orthorhombic scandium orthoarsenate (ScAsO4) in Cmmm; DFT-PBEsol; average volume per atom: 11 Å^3/atom
rhombohedral indium gallium zinc oxide (InGaZnO4) in R3m, -4.5% strain applied along the [11-20] axis; DFT-PBEsol; average volume per atom: 11 Å^3/atom
MoPt2-type VNi2, biaxially strained by -2.4% in the (001) plane; PET-OMAD-S (machine-learned potential); average volume per atom: 11 Å^3/atom [measured: unstrained VNi2 (Immm): volume 11.57 Å³/atom (diffraction)]
triclinic K2SnSe3 in P-1, biaxially strained by -1% in the (001) plane; PET-OMAD-S (machine-learned potential); average volume per atom: 32 Å^3/atom
stannite copper cadmium tin selenide in I-42m; DFT-PBEsol; average volume per atom: 24 Å^3/atom [measured: volume 24.26 Å³/atom (diffraction)]
monoclinic ordered K0.4Li0.6I in C2/m; DFT-r2SCAN; average volume per atom: 35 Å^3/atom
tetragonal Rh2ZnIn in P4/mmm, biaxially strained by +1% in the (110) plane; HISS; average volume per atom: 15 Å^3/atom
trigonal ordered Sc0.5Al0.5N in P3m1, biaxially strained by -1% in the (11-20) plane; PET-MAD-S 1.6 (machine-learned potential); average volume per atom: 12 Å^3/atom
monoclinic ordered Zr0.75Ti0.25Se0.5Te1.5 in P2/m; r²SCAN+D3(BJ); average volume per atom: 29 Å^3/atom
MgHgO2 in R-3m, at 16 GPa; MACE-MPA-0 (machine-learned potential); average volume per atom: 12 Å^3/atom
rhombohedral ordered ZnS0.25Se0.5Te0.25 in R3m; DFT-HSE06; average volume per atom: 24 Å^3/atom
monoclinic Ta5Ru in C2/m, +3% strain applied along the [010] axis; PET-OMat-S (machine-learned potential); average volume per atom: 18 Å^3/atom
LiSe8 in C2/m; BEEF-vdW; average volume per atom: 28 Å^3/atom
rhombohedral Li2CdPbBr6 in R3; DFT-PBEsol; average volume per atom: 27 Å^3/atom
rhombohedral BaPdCdGa in R3m, -2% strain applied along the [0001] axis; DFT-HSE06; average volume per atom: 27 Å^3/atom
trigonal In3Al3P2Sb4 in P3m1, external pressure of 3 GPa; DFT (LDA); average volume per atom: 27 Å^3/atom
AlGaN2 in P-4m2, 3 + 3 superlattice; DFT-PBEsol; average volume per atom: 11 Å^3/atom
rhombohedral PtHgF6 in R-3; PBEsol+U; average volume per atom: 14 Å^3/atom
tetragonal Li2AlBSe4 in I-4; r²SCAN+D4; average volume per atom: 20 Å^3/atom
Hf2RuSi2 in Immm; SevenNet-0 (machine-learned potential); average volume per atom: 16 Å^3/atom
trigonal Ge4SiC3 in P3m1; DFT-HSE06; average volume per atom: 15 Å^3/atom
Fr2MoCuI6 in Fm-3m, at 0.5 GPa; DFT-HSE06 (remark: not the ground state); average volume per atom: 38 Å^3/atom
tetragonal ZrRu4Ga3 in P4/mmm; TM; average volume per atom: 14 Å^3/atom
Na2O in Fm-3m; DFT-PBEsol; average volume per atom: 14 Å^3/atom [measured: volume 14.25 Å³/atom (diffraction)]